| Crystal | Symmetry | Case | Method | Remark | Volume [Å³/atom] | lab value |
|---|---|---|---|---|---|---|
| Pb4SnSe2Te3 | R-3m, #166 | (0001) plane strained biaxially by +2.25% | HSE06 | - | 32.6 | - |
| Ni3PdPt4Pb4 | I4mm, #107 | - | PET-OMat-S (machine-learned potential) | - | 18.3 | - |
| CaAg6Ge2 | P4/mmm, #123 | (001) plane strained biaxially by +1% | PBEsol | - | 18.6 | - |
| Ge2BiSc3Te8 | Pm | - | r2SCAN+rVV10 | - | 30.4 | - |
| CeZnCd | P-62m, #189 | - | MACE-MPA-0 (machine-learned potential) | - | 23.6 | - |
| PbHgSeTe | P3m1, #156 | - | r2SCAN | - | 37.2 | - |
| C10H6Te2 | P-1, #2 | (001) plane strained biaxially by -1.2% | HSE06+D3 | - | 12.9 | unstrained C10H6Te2 (P-1): volume 13.11 Å³/atom (298 K, diffraction) |
| TiNb15 | Pm-3m, #221 | - | PET-OMat-S (machine-learned potential) | - | 18.2 | - |
| CoPt6In | P4/mmm, #123 | (001) plane strained biaxially by +0.5% | MACE-MPA-0 (machine-learned potential) | not the ground state | 15.7 | - |
| Cu2ZnZrSe4 | I-42m, #121 | - | PBEsol | - | 22.6 | - |
| NaGaTe2 | I4/mcm, #140 | - | r2SCAN | - | 29.1 | - |
| wurtzite InN | P63mc | +0.75% biaxial strain in the (0001) plane | PBEsol | - | 15.6 | unstrained InN (P63mc): volume 15.39 Å³/atom (diffraction) |
| CSe | P213, #198 | - | r2SCAN+rVV10 | - | 28.4 | - |
| Au6Zn | R-3, #148 | pressurized to 5 GPa | PBEsol | - | 16.4 | - |
| TaSe2 | R-3m, #166 | - | r2SCAN+D3(BJ) | - | 22.4 | TaSe2 (P63/mmc): volume 21.75 Å³/atom (diffraction) |
| Pd6PbSb | C2/m | P4/mmm order | r2SCAN | - | 16.6 | - |
| Ca2Sc3O6 | C2/m | - | r2SCAN+D3(BJ)-ATM | - | 12.7 | - |
| Au3AgIn4 | R3, #146 | - | LDA | - | 20.1 | - |
| LaAuSe | P4/nmm, #129 | - | PBEsol | - | 26.2 | - |
| Pb3CdSe4 | I4/mmm, #139 | pressurized to 8 GPa | PBEsol | - | 24.0 | - |
| CuIn2Bi | R3m, #160 | pressurized to 1.5 GPa | MACE-MPA-0 (machine-learned potential) | - | 24.6 | - |
| Rh10SnGe5 | Pm, #6 | - | PET-OMAD-S (machine-learned potential) | - | 14.1 | - |
| LaB4C4 | P-6m2, #187 | (0001) plane strained biaxially by +1.2% | LDA | - | 12.8 | - |
| Zn3P2O8 | Cmce, #64 | - | r2SCAN | - | 11.2 | Zn3P2O8 (C2/c): volume 12.80 Å³/atom (diffraction) |